Computed values

* m-zirconium(IV) oxide: vdW-DF-C09 mean atomic volume 11.6 Å^3/atom [lab value: volume 11.88 Å³/atom (diffraction)]
* Bi1 S3 Sb1, two-dimensional crystal: HSE06@PBE (remark: doubtful) ionization potential 6.55 eV
* In3Li5O4 [C2/m]: MACE-MPA-0 (machine-learned potential) (remark: doubtful: it relaxed to a cell whose proportions differ from the given one's by over 8%) ΔHf -1.27 eV per atom
* B2 Co3 Y1 [P6/mmm, #191], biaxially strained by +3% in the (0001) plane: WC average DOS within approximately ±0.2 eV of the Fermi level 0.571 states/eV per atom
* ordered Zr₀.₇₅Ti₀.₂₅S₂ [Pmm2, #25]: HSEsol calculated energy gap 1.27 eV
* C6 Hf1 Mo3 Ta2 [Pm, #6]: PET-OMat-S (machine-learned potential) ΔHf -0.35 eV per atom
* Na6Cl5Br [Cmmm], -0.5% biaxial strain in the (010) plane: r2SCAN meta-GGA CBM effective mass 0.40 m₀
* Ag1 Cs1 O1 [I4/mmm, #139]: CHGNet 0.3.0 (machine-learned potential) mean atomic volume 28.2 Å^3/atom [lab value: volume 26.96 Å³/atom (diffraction)]
* Hf2 O8 V1 Zr1 [C2/m, #12]: r2SCAN+rVV10 (remark: doubtful: it includes the strain energy of another functional's geometry) ΔHf -3.47 eV per atom
* La1 Lu1 S3 [P2₁/m, #11]: DFT (PBE) lowest zone-center optical phonon frequency (negative if imaginary) 53.02 cm-1
* Ni3PdGeSi3 [Pm]: PET-OMat-S (machine-learned potential) K0 147 GPa
* Al2 Co1 Ni1 [P4/mmm, #123], in the CoPtAl₂ lattice: r2SCAN meta-GGA net magnetization 0.24 Bohr magnetons per atom
* Al1 C1 Mn3 [Pm3̄m, #221], antiferromagnetic order between adjacent (111) planes: DFT (PBE) mean atomic volume 11.1 Å^3/atom
* Al1 Hf4 N3 [P6₃/mmc, #194], biaxially strained by -0.5% in the (0001) plane: DFT (PBEsol) average DOS within approximately ±0.4 eV of the Fermi level 0.220 states/eV per atom, E_strain 0.848 meV per atom, average of the two in-plane principal stresses (tension taken as positive) -2.077 GPa
* As2 Hg3 Mg3 P1 [P6̄, #174]: DFT (PBE) (remark: doubtful) average DOS within approximately ±0.2 eV of the Fermi level 0.281 states/eV per atom
* zinc monoselenide, +2.4% axial strain in the [110] direction: HSE06@PBE calculated energy gap 2.25 eV [lab value: unstrained ZnSe (F-43m): band gap 2.67 eV (300 K, direct)]
* Pb1 Se1 Te1 Zn1 [P3m1, #156]: DFT (PBE) CBM effective mass 0.37 m₀
* Al3 C3 La1 [P6₃/mmc, #194], P = 3 GPa: PET-OMat-S (machine-learned potential) mean atomic volume 13.3 Å^3/atom
* Bi1 Ge1 Sb3 Te7 [P3m1, #156]: GW (G0W0@PBE) (remark: doubtful: the step to a band edge, which was taken from another method's bands, may not hold here) calculated smallest valence-to-conduction band gap at the same k-point 0.316 eV
* In1 N2 Y1 [P4/nmm, #129]: PET-MAD-S 1.6 (machine-learned potential) mean atomic volume 13.7 Å^3/atom
* Al7 Ni1 [I4/mmm, #139], +3.6% biaxial strain in (001), no Poisson relaxation: DFT (PBEsol) (remark: without LO-TO splitting) highest optical phonon frequency at Γ 334 cm-1
* paraelectric lithium metaniobate, P = 4 GPa: GLLB-SC (remark: doubtful) CBM effective mass 0.79 m₀
* Fe2 Hf1 O6 Zn1 [R3, #146], [0001]–[112̄0] shear strain: +2.25%: PET-OMat-S (machine-learned potential) E_strain 1.015 meV per atom, shearing stress 1.276 GPa
* CaB6 [Pm-3m], on the lattice of BaB6: HSE06 hybrid DFT (remark: doubtful: the step to a band edge, which was taken from another method's bands, may not hold here) calculated smallest valence-to-conduction band gap at the same k-point 0.665 eV [lab value: unstrained CaB6 (Pm-3m): band gap 1.0 eV]